Computed values

| compound | symmetry | system | functional | remark | result | experiment |
|---|---|---|---|---|---|---|
| WNbS2Se2 | P3m1 | neutral selenium vacancy (next to 3 Nb), periodic cell with 24 atoms | GFN1-xTB (tight binding) | - | density of states within about 0.4 eV of the Fermi level 0.485 states/eV per atom | - |
| Pt3In2 | P63/mmc | (0001) surface, 20.6 Å film | PBE | doubtful: it includes the strain energy of another functional's geometry | surface energy 0.92 J/m² | - |
| NbSnS2 | P6_3/mmc | sulfur-site selenium, on 1 of 16 sublattice sites | PBE | doubtful | density of states within about 0.4 eV of the Fermi level 0.323 states/eV per atom | - |
| WSiC2 | P3m1 | - | PBEsol | - | density of states within about 0.4 eV of the Fermi level 0.338 states/eV per atom | - |
| Heusler LuAu2In | - | indium-site gallium, on 1 of 8 sublattice sites | PBE | - | lattice constant a 6.914 Å; mean distance from the doped site to its 8 nearest neighbours 2.926 Å; change in volume per atom -0.747 % | - |
| MgZn5O6 | P3m1 | neutral oxygen vacancy (site 2 of 6), periodic cell with 36 atoms | PBEsol | - | calculated widest gap near the Fermi level 1.244 eV; calculated gap between filled and empty levels 1.244 eV | - |
| Bi2InSbTe3Se3 | - | neutral antimony on the bismuth site (next to 4 Se and 2 Te) in a sheet, periodic cell with 20 atoms | r2SCAN+D3(BJ) | - | ionization potential 5.62 eV | - |
| Ga5Al3N3Sb4As | P3m1 | - | SevenNet-0 (machine-learned potential) | doubtful: the cell and its end members may not have kept one structure | energy of mixing from Ga5Al3N3As5 and Ga5Al3N3Sb5 in the P3m1 structure -2.645 meV/atom | - |
| GaB3As3Sb | Pmm2 | - | PBEsol | - | lattice constant a 3.588 Å; lattice constant b 3.599 Å; lattice constant c 10.38 Å | - |
| low quartz (silica) | - | (0001)-oriented surface, 5.5 Å thick film | LDA | doubtful: it includes the strain energy of another functional's geometry | surface energy 2.49 J/m² | SiO2 (quartz, P3121): mean surface energy 0.78 J/m² (powder) |
| Sn2SSe3 | Pm | sheet, 2 layers | MACE-MPA-0+D3(BJ) (machine-learned potential) | - | cleavage energy 0.38 J/m² | - |
| Cs3RbBr2I2 | R-3m | neutral bromine vacancy, 32-atom supercell, referenced to the pure elements | PET-OMat-S+D3(BJ) (machine-learned potential) | - | formation energy 4.06 eV | - |
| CoZn | P6_3/mmc | (10-10)-oriented surface, 4.5 Å thick film | PBE | - | density of states within about 0.2 eV of the Fermi level 0.959 states/eV per atom; spin polarisation near the Fermi level -52.32 %; largest spin moment on one atom 1.527 μB | - |
| V6SnSb | Pm-3 | tin-site bismuth, on 1 of 4 sublattice sites | PBE | - | lattice constant a 4.956 Å; mean distance from the doped site to its 12 nearest neighbours 2.812 Å; change in volume per atom 0.477 % | - |
| Sn2S2SeTe | P3m1 | neutral selenium on the sulfur site (site 1 of 4), periodic cell with 36 atoms | r2SCAN+rVV10 | - | density of states within about 0.4 eV of the Fermi level 0.185 states/eV per atom | - |
| B2 NiMn | - | (110)-oriented surface, 8.3 Å thick film | PBEsol | doubtful: it includes the strain energy of another functional's geometry | surface energy 2.03 J/m² | - |
| ordered Zr0.5Ti0.5O2 | Pmn2_1 | - | PBE | - | hole mass (harmonic mean over directions) 2.082 m_e | - |
| In2SSe2 | Cm | 2D sheet, 2 layers thick | PBE+D3(BJ) | doubtful | electron affinity 5.50 eV | - |
| ordered In0.5Ga0.5P | P3m1 | (11-20)-oriented surface, 10.0 Å thick film | PBEsol+D3 | - | electron affinity 3.85 eV | - |
| ilmenite sodium antimonate | R-3 | neutral antimony vacancy, 40-atom supercell, referenced to the pure elements | PBEsol | - | formation energy 13.37 eV | - |
| magnesium peroxide | R-3m | magnesium-site lithium, on 1 of 8 sublattice sites | PBEsol | - | calculated widest gap near the Fermi level 2.611 eV; calculated gap between filled and empty levels 0.000 eV | MgO2 (Pa-3): optical gap 4.41 eV (nanostructure, UV-Vis absorption) |
| Sc2BiO4Br | - | (101) film, about 7 Å thick (on the ordered crystal's own axes), with Se for the outermost O | HSEsol | - | calculated smallest direct gap 3.877 eV | - |
| Li2ZnSi3 | P3m1 | - | MACE-MPA-0 (machine-learned potential) | - | volume 15.7 Å³ per atom | - |
| FeSi-type chromium monosilicide | - | (001)-oriented surface, 9.1 Å thick film | r2SCAN | doubtful | density of states within about 0.2 eV of the Fermi level 0.894 states/eV per atom | - |
| Si2CGe | Pmn2_1 | (100)-oriented surface, 5.0 Å thick film | PBEsol | - | density of states within about 0.2 eV of the Fermi level 0.448 states/eV per atom | - |
| ordered Ba0.5Sr0.5O | P4/mmm | (110)-oriented surface, 10.9 Å thick film | PET-OMAD-S (machine-learned potential) | - | surface energy 0.38 J/m² | - |
| rubidium hexaiodostannate | Fm-3m | - | PET-OMAD-S (machine-learned potential) | - | bulk modulus 12 GPa | - |
| CdCl2-type nickel(II) iodide | - | - | rev-vdW-DF2 | not the ground state | net magnetic moment 0.66 μB per atom | - |
| ZrNb2N3 | Amm2 | - | PBEsol | - | calculated band gap 0.00 eV | - |
| wolframite InTaO4 | P2/c | - | r2SCAN | - | static dielectric constant 17.0 | - |
| Mg3CdH5F3 | Amm2 | neutral H vacancy (site 2 of 2), 24-atom cell, from the pure elements | PBEsol | - | formation energy 1.13 eV | - |
| InScZnO4 | R3m | indium-site aluminum, on 1 of 4 sublattice sites | PBEsol | - | substitution energy -2.40 eV | - |